Within PBEsol, rock-salt NTi [Fm-3m] (+1.5% biaxial strain in the (110) plane, other dimensions held) is found to have a near-Fermi-level density of states (DOS, window half-width ≈ 0.2 eV) of 0.438 states/eV per atom and a Fermi-surface average of v_F of 6.850 10⁵ m/s.

Within revTPSS, Li2O6OsPt [R-3] is found to have a near-Fermi-level density of states (DOS, window half-width ≈ 0.2 eV) of 0.426 states/eV per atom.

Cd [Fm-3m] was studied in PBEsol, where its near-Fermi-level density of states (DOS, window half-width ≈ 0.2 eV) equals 0.357 states/eV per atom, its second-order elastic constant C11 equals 86.03 GPa, its second-order elastic constant C12 equals 46.49 GPa and its second-order elastic constant C44 equals -0.84 GPa.

ordered PbZr0.5Ti0.5O3 [R3m] was studied in PBE, where its mean atomic volume equals 13.9 Å3/atom.

Within GFN1-xTB (tight binding), NbS4W [P-6m2] (+0.5% biaxial strain in the (0001) plane) is found to have a calculated band gap of 0.00 eV.

Experiment gives unstrained STl (I4/mcm) a band gap of 1.1 eV (single crystal). tetragonal STl [I4/mcm] (on the lattice of TlSe) was studied in PBE, where its calculated band gap equals 0.55 eV.

Within GFN1-xTB (tight binding), ordered AlAs0.75Sb0.25 [R3m] (-1% biaxial strain in the (0001) plane) is found to have a ΔE vs. the undeformed cell of 1.796 meV atom⁻¹ and a mean in-plane stress σ_∥ (positive = tensile) of -1.295 GPa.

Within LDA, CoFeSn2 [P2_1] is found to have a magnetization M of 0.32 Bohr magnetons per atom.

Within MACE-MPA-0+D3(BJ) (machine-learned potential), LiN2Ta [R-3m] is found to have a second-order elastic constant C11 of 332.6 GPa, a second-order elastic constant C12 of 94.14 GPa, a second-order elastic constant C13 of 36.23 GPa, a second-order elastic constant C33 of 292.6 GPa and a second-order elastic constant C44 of -25.48 GPa.

Within PBE, AsCCsY2 [P4mm] is found to have a formation energy per atom of -0.38 eV per atom.

Within PBE+D3(BJ), WMo2TaSe8 [P-6m2] is found to have a formation energy per atom of -0.68 eV per atom.

ordered Mg0.5Cd0.5S0.25Se0.25Te0.5 [Pmm2] (-0.5% biaxial strain in the (001) plane) was studied in PBE, where its mean atomic volume equals 30.3 Å3/atom.

AlInPt [F-43m] was studied in PBEsol (remark: without LO-TO splitting), where its ω_max(Γ) equals 220 cm^-1.

Within LDA, Ge2NiPd [P2_1/m] (+1.5% biaxial strain in the (001) plane) is found to have a unit-cell edge length a of 5.590 Å, a cell length b of 3.519 Å, a c-axis length of 5.831 Å, a density ρ of 8.988 g/cm³, a mean NN distance of 2.376 Å and a min. Ni–1NN distance of 2.311 Å.

Within HSE06@PBE, AsPPbSi [R3m] is found to have a calculated band gap of 0.89 eV.

ordered Si0.25Ge0.75C [P-43m] (+2% uniaxial strain along [001]) was studied in PBEsol (remark: without LO-TO splitting), where its ω_max(Γ) equals 769 cm^-1.

As measured, B2V (P6/mmm) has a volume of 7.82 Å³/atom (diffraction). Within r²SCAN, AlB2-type B2V [P6/mmm] is found to have a mean atomic volume of 7.8 Å3/atom.

Measurements on Fe3Si (Fm-3m) find a volume of 11.24 Å³/atom (diffraction). Fe3Si [Fm-3m] was studied in PBE, where its mean atomic volume equals 11.0 Å3/atom.

Sn3Si5 [Cm] was studied in LDA, where its mean atomic volume equals 24.3 Å3/atom.

Al2HfO6Sr [Imm2] (-1.5% uniaxial strain along [100]) was studied in PBE, where its mean atomic volume equals 10.6 Å3/atom.

Within r2SCAN+rVV10, Mo2O11TaV [R3m] is found to have a calculated band gap of 1.55 eV.

Experimentally, unstrained Ta0.5Hf0.5C (alloy, rock salt, Fm-3m) has a density of 13.6 g/cm³ (X-ray diffraction). Within PBE, HfTaC2 [R-3m] (+0.8% uniaxial strain along [1-100]) is found to have a c-axis length of 15.79 Å, a density ρ of 13.41 g/cm³, a mean NN distance of 2.264 Å, a min. Hf–1NN distance of 2.306 Å, a d_max from Hf to its first coordination shell of 2.314 Å and an average transverse strain of -0.171 %.

Within PBEsol, ordered Si0.5Ge0.375Sn0.125 [P3m1] is found to have a near-Fermi-level density of states (DOS, window half-width ≈ 0.2 eV) of 0.094 states/eV per atom.

AsInPSb [Pmm2] (on the lattice of InGaPAs) was studied in PBE, where its mean NN distance equals 2.488 Å and its ⟨d⟩ from the Sb site to its 4 NNs equals 2.573 Å.

Within PBE, CoFe3Pt4 [C2/m] is found to have a magnetization M of 1.54 Bohr magnetons per atom.

Within PBEsol, BaH2S2Ti [Pmm2] (remark: doubtful: it includes the strain energy of another functional's geometry) is found to have a formation energy per atom of -1.01 eV per atom.

Measurements on unstrained Se2Sn (CdI2 type, P-3m1) find a smallest direct gap of 1.62 eV (single crystal, 300 K, forbidden direct transitions, optical absorption edge). Within HSE06, Se2Sn [I-42d] (on the lattice of SnS2) is found to have a calculated minimum vertical band gap of 2.065 eV.

Within SCAN, InAl4P5 [R3m] (-1% uniaxial strain along [0001]) is found to have a mean atomic volume of 21.2 Å3/atom.

Within LDA, FeNi4S8 [R-3m] is found to have a magnetization M of 0.16 Bohr magnetons per atom.

Within r²SCAN, Ag2Cu8TaY [R3m] (+2% biaxial strain in the (0001) plane, other dimensions held) is found to have a near-Fermi-level density of states (DOS, window half-width ≈ 0.4 eV) of 0.425 states/eV per atom, a ΔE vs. the undeformed cell of 10.71 meV atom⁻¹ and a mean in-plane stress σ_∥ (positive = tensile) of 6.098 GPa.

Hf3O8W [Cmmm] (-0.5% biaxial strain in the (001) plane) was studied in PBE (remark: doubtful), where its near-Fermi-level density of states (DOS, window half-width ≈ 0.4 eV) equals 0.525 states/eV per atom.

ordered Hf0.5Zr0.5O2 [Pmmn] (-3% biaxial strain in the (001) plane, other dimensions held) was studied in HSE06@PBE, where its calculated band gap equals 6.32 eV.